DFT results

crystal & space group & case & functional & remark & result & experiment \\
\hline
silver(II) hexafluoroantimonate (AgSb$_2$F$_{12}$) & P$\bar{1}$ & - & r2SCAN+D3(BJ) & doubtful: two programs disagree under rVV10 & lattice constant a 5.078 Å & a = 5.224, b = 5.467, c = 8.779 Å (single crystal, single-crystal X-ray diffraction, on the paper's own axes) \\
Pb$_4$SnS$_3$Se$_2$ & Imm2 & -1% (100) biaxial strain & r²SCAN & - & lattice constant a 4.288 Å; cell parameter along the b axis 5.977 Å; unit-cell parameter c 21.10 Å; density ρ 7.377 g/cm3; mean nearest-neighbor separation 2.966 Å; shortest Se–neighbor distance in the first coordination shell 2.989 Å & - \\
Ba$_4$Ta$_2$O$_9$ & P6$_3$/m & - & r²SCAN & - & lattice constant a 6.095 Å; unit-cell parameter c 16.53 Å; density ρ 6.590 g/cm3; mean nearest-neighbor separation 2.153 Å & a = 6.189, c = 16.128 Å (diffraction) \\
TiAgF6 & P-1 & +1% biaxial strain in the (001) plane & r²SCAN & - & lattice constant a 5.121 Å; cell parameter along the b axis 5.251 Å; unit-cell parameter c 5.489 Å; density ρ 3.990 g/cm3; mean nearest-neighbor separation 1.899 Å; shortest Ti–neighbor distance in the first coordination shell 1.829 Å & TiAgF6 (P-1): a = 5.16, b = 5.161, c = 5.675 Å (powder, on the paper's own axes) \\
AlSn$_3$Cu$_2$ & Fmm2 & uniaxial strain ∥ [010]: -1.2% & r²SCAN & - & lattice constant a 5.384 Å; cell parameter along the b axis 9.141 Å; unit-cell parameter c 9.266 Å; density ρ 7.432 g/cm3; mean nearest-neighbor separation 2.741 Å; shortest Sn–neighbor distance in the first coordination shell 2.757 Å & - \\
CrRh$_2$Sn & I4/mmm & - & r²SCAN & - & lattice constant a 4.106 Å; unit-cell parameter c 7.180 Å; density ρ 10.33 g/cm3; mean nearest-neighbor separation 2.727 Å; shortest Rh–neighbor distance in the first coordination shell 2.727 Å; first-shell Rh bond distance (max.) 2.904 Å & a = 4.09, c = 7.16 Å \\
Hf$_3$Zr$_2$S$_6$Se$_4$ & P3m1 & - & r2SCAN+D3(BJ) & - & lattice constant a 3.695 Å; unit-cell parameter c 29.98 Å; density ρ 5.743 g/cm3; mean nearest-neighbor separation 2.592 Å; shortest Zr–neighbor distance in the first coordination shell 2.554 Å; first-shell Zr bond distance (max.) 2.684 Å & - \\
ZrNi$_2$Si$_2$ & I4/mmm & -2.25% (110) biaxial strain & r²SCAN & - & lattice constant a 3.751 Å; unit-cell parameter c 9.425 Å; density ρ 6.637 g/cm3; mean nearest-neighbor separation 2.352 Å; shortest Ni–neighbor distance in the first coordination shell 2.231 Å; first-shell Ni bond distance (max.) 2.231 Å & unstrained ZrNi2Si2 (I4/mmm): a = 3.75, c = 9.68 Å (diffraction) \\
Lu$_2$C$_3$N$_6$ & R$\bar{3}$c & - & r²SCAN & - & lattice constant a 6.269 Å; unit-cell parameter c 29.46 Å; density ρ 4.671 g/cm3; mean nearest-neighbor separation 1.413 Å; shortest N–neighbor distance in the first coordination shell 1.221 Å; first-shell N bond distance (max.) 1.221 Å & a = 6.267, c = 29.367 Å (293 K, diffraction) \\
TaNbV$_2$O$_{10}$ & Amm2 & - & r²SCAN & - & lattice constant a 6.895 Å; cell parameter along the b axis 6.914 Å; unit-cell parameter c 9.051 Å; density ρ 4.123 g/cm3; mean nearest-neighbor separation 1.765 Å & - \\
YRhC$_2$ & Amm2 & - & r²SCAN & - & lattice constant a 3.520 Å; cell parameter along the b axis 4.666 Å; unit-cell parameter c 6.497 Å; density ρ 6.719 g/cm3; mean nearest-neighbor separation 1.865 Å; shortest Rh–neighbor distance in the first coordination shell 2.064 Å & - \\
CdZnTe$_2$ & Pmc2$_1$ & - & r²SCAN & - & lattice constant a 4.451 Å; cell parameter along the b axis 7.769 Å; unit-cell parameter c 7.355 Å; density ρ 5.654 g/cm3; mean nearest-neighbor separation 2.696 Å; shortest Zn–neighbor distance in the first coordination shell 2.646 Å & - \\